| compound | symmetry | theory | result | experiment |
|---|---|---|---|---|
| C₁₁H₇ClO₃ | P1̄ | r2SCAN+rVV10 | V/N 10.1 Å³ per atom | volume = 10.87 Å³/atom (290 K, diffraction) |
| NaAsF₆ (sodium hexafluoroarsenate) | Fm3̄m | r2SCAN | As–F nearest-neighbor distance 1.74 angstrom; Na–F nearest-neighbor distance 2.27 angstrom | - |
| CsPbFe₂Br₈ | Cm | r2SCAN+U+rVV10 | average Bader volume per Cs atom 40.2 Å3; average Bader volume per Pb atom 26.0 Å3; average Bader volume per Fe atom 13.7 Å3; average Bader volume per Br atom 39.8 Å3 | - |
| C₁₂H₈FeN₂ | P2₁/m | r2SCAN+rVV10 | stiffness matrix element C11 21.6 GPa; stiffness matrix element C12 9.9 GPa; stiffness matrix element C13 6.5 GPa; stiffness matrix element C22 21.9 GPa; stiffness matrix element C23 8.1 GPa; stiffness matrix element C33 25.9 GPa | - |